trigonal MoW3SSe7 in P3m1, #156 by DFT-LDA (remark: doubtful: it includes the strain energy of another functional's geometry) → E_form -0.7 eV per atom
hexagonal BaHCl in P6_3/mmc, #194 by DFT (PBEsol) → atomic volume 22 Å^3/atom; vs lab value: BaHCl (P4/nmm): volume = 23.29 Å³/atom (diffraction)
InTe, 2D sheet by HSE06@PBE → calculated minimum vertical band gap 1.952 eV
hexagonal HfSiC2 in P6_3mc, #186, +1.6% biaxial strain in the (0001) plane by DFT (PBEsol) → out-of-plane strain ε⊥ for the (0001) orientation -1.538 %
ilmenite-type MnSnO3 in R-3, #148, at 2.5 GPa by PET-OMat-S (machine-learned potential) → atomic volume 12 Å^3/atom; vs lab value: MnSnO3 (R-3) at ambient pressure: volume = 12.02 Å³/atom (diffraction)
orthorhombic PbSrAsI in Pmm2, #25 by revTPSS → calculated band gap Eg 0.2 eV
tetragonal CuFe in I4_1/amd, #141 by DFT (PBE) → calculated density 8.387 g/cm³, ⟨dNN⟩ 2.536 Å, cell parameter a 3.682 Å, average nearest-neighbor distance at the 12-coordinate Fe site 2.558 Å
tetragonal Al2CuNi in P4/mmm, #123, -0.5% biaxial strain in the (100) plane by MACE-MPA-0 (machine-learned potential) → strain-induced change in total energy 0.225 meV/atom, mean in-plane stress σ∥ (positive = tensile) -0.563 GPa
monoclinic Al4P2AsSb in Cm, #8, on the lattice of Ga4P2AsSb by r2SCAN meta-GGA → shear modulus (VRH average) 44.15 GPa, Young's modulus (Voigt–Reuss–Hill average) 111.7 GPa, νH 0.265, polycrystalline longitudinal sound velocity 6.441 km/s, polycrystalline transverse sound velocity 3.644 km/s
B3 ZnO, -1.5% biaxial strain in the (110) plane by DFT (PBEsol) → strain-induced change in total energy 3.690 meV/atom, mean in-plane stress σ∥ (positive = tensile) -3.139 GPa
triclinic Al2Ga2NP3 in P1, #1 by DFT (PBE) → cell parameter a 5.251 Å, length of lattice vector b 5.260 Å, c-axis lattice parameter 6.380 Å, calculated density 3.476 g/cm³, ⟨dNN⟩ 2.129 Å
tetragonal ZrPbO3 in P4mm, #99, on the lattice of PbTiO3 by DFT (PBEsol) (remark: doubtful; without LO-TO splitting) → top zone-centre optical mode 698 1/cm
tetragonal Sn2PbBaO6 in P4/mmm, #123 by DFT (PBEsol) (remark: without LO-TO splitting) → top zone-centre optical mode 717 1/cm
orthorhombic NbCrO4 in Cmmm, #65, spins alternating (001) planes by DFT (PBE) → maximum atom-resolved spin moment 2.300 μ_B, energy relative to the FM-initialized state 4.39 meV per Cr atom
CsCl-type CaHg in Pm-3m by DFT (PBEsol) → bulk modulus K 42 GPa
TiNbAl4 in F222 by PET-OMat-S (machine-learned potential) (remark: without LO-TO splitting) → top zone-centre optical mode 334 1/cm
Pb2RuNbO6 in I4/m by DFT-LDA → magnetic moment per atom 0.1 μB per atom
LiF, at 10 GPa by r2SCAN meta-GGA → temperature of fusion (T_fus) 1936 K; vs lab value: LiF (NaCl type, Fm-3m) at ambient pressure: melting point = 840 °C
trigonal InSc2N3 in P-3m1, #164 by DFT (PBEsol) → bulk modulus K 202 GPa
cubic Ru2SrBaO6 in Fm-3m, #225, -1% biaxial strain in the (111) plane by DFT-LDA → magnetic moment per atom 0.2 μB per atom
monoclinic ZnSnMg6Se8 in C2/m, #12, -1% biaxial strain in the (001) plane by DFT (PBE) (remark: doubtful: the gap is so narrow that the bands may be inverted) → mh* (harmonic average over directions) 0.589 mₑ
monoclinic Fe4ZrBaP4 in C2/m, #12, +1.6% biaxial strain in the (100) plane, other dimensions held by DFT (PBE) → ⟨dNN⟩ 2.372 Å, shortest bond length from Zr to its first coordination sphere 3.042 Å, longest Zr bond length in the first coordination shell 3.151 Å
Bi2TeSe in R-3m by DFT (PBEsol) → electronic DOS in a window of about ±0.2 eV centered on the Fermi energy 0.523 states/eV per atom
Cu3Au-type Pt3Ti, +1% biaxial strain in the (110) plane by r2SCAN meta-GGA (remark: doubtful: the k-mesh, or the interpolation on it, may be too coarse) → electronic DOS in a window of about ±0.2 eV centered on the Fermi energy 0.326 states/eV per atom
IrPt2Ni2Si4 in P3m1 by rSCAN → calculated band gap Eg 0.0 eV
orthorhombic TiWHfN3 in Imm2, #44 by WC → electronic DOS in a window of about ±0.2 eV centered on the Fermi energy 0.385 states/eV per atom
hexagonal MoTe2, +2% biaxial strain in the (0001) plane by DFT-LDA → calculated minimum vertical band gap 0.902 eV; vs lab value: MoTe2 (P63/mmc): smallest direct gap = 1.06 eV (roughly, as the A exciton's energy, at an unstated temperature, by spectroscopic ellipsometry, on exfoliated multilayer flakes)
cubic perovskite TiPbO3 by HSEsol → calculated minimum vertical band gap 2.676 eV
cubic Zn2AgCa in Fm-3m, #225 by DFT-LDA → electronic DOS in a window of about ±0.2 eV centered on the Fermi energy 0.507 states/eV per atom, average vF 6.361 10⁵ m/s
cubic InMo4Se8 in F-43m, #216 by PET-OMat-S (machine-learned potential) (remark: without LO-TO splitting) → top zone-centre optical mode 312 1/cm
MgCd3Zn2Te6 in P3m1 by DFT (PBEsol) → mh* (harmonic average over directions) 0.242 mₑ
tetragonal In2Sc3N5 in I4/mmm, #139, +2.25% uniaxial strain along [001], other dimensions held by DFT (PBE) → ⟨dNN⟩ 2.272 Å, shortest bond length from Sc to its first coordination sphere 2.239 Å, longest Sc bond length in the first coordination shell 2.388 Å